According to HSE06 hybrid DFT, Sr₂CrNbO₆ (space group C2/m, monoclinic) (at a pressure of 4 GPa) (remark: not the ground state) has a calculated energy band gap of 3.2 eV. Experimentally, Sr2CrNbO6 (Fm-3m) at ambient pressure has a band gap of 2.36 eV (diffuse reflectance).
According to r2SCAN meta-GGA, Au₂HgGeTe₄ (space group I4̄2m, tetragonal) (-1% [100] uniaxial strain) has a calculated energy band gap of 0.0 eV.
At the AM05 level, AlGaN₂ (space group P3m1, trigonal) (superlattice with 1/1 periodicity) shows a calculated energy band gap of 2.9 eV.
At the r2SCAN meta-GGA level, Ga₃AsSb₂ (space group P4̄m2, tetragonal) shows a calculated energy band gap of 0.3 eV.
At the sX-LDA level, Pb₂Sb₂O₄BrCl (space group Amm2, orthorhombic) shows a calculated energy band gap of 2.5 eV.
According to mTASK, GaPOS₃ (space group P1, triclinic) ([001] axis strained by +2.4%, remaining dimensions unchanged) has a calculated energy band gap of 4.4 eV.
At the HSE06 hybrid DFT level, V₄PdSi₅ (space group P4/mmm, tetragonal) shows a calculated energy band gap of 0.0 eV.
At the mBEEF level, Be (space group P63/mmc) shows a calculated energy band gap of 0.0 eV. Experiment gives it a band gap of 0 eV (a metal, no gap).
According to TPSSh, SrPtAs₂O₈ (space group C2/m, monoclinic) (lattice fixed to that of BaPtAs₂O₈) has a calculated energy band gap of 2.5 eV.
At the HSE06 hybrid DFT level, MgSn (space group P6̄m2, hexagonal) (lattice fixed to that of InSn) shows a calculated energy band gap of 0.0 eV.
According to HSE06 hybrid DFT, NbPb₂CGe₂ (space group I4̄m2, tetragonal) has a calculated energy band gap of 0.0 eV.
According to HSE06+D3, TePI (space group P3m1, trigonal) has a calculated energy band gap of 1.2 eV.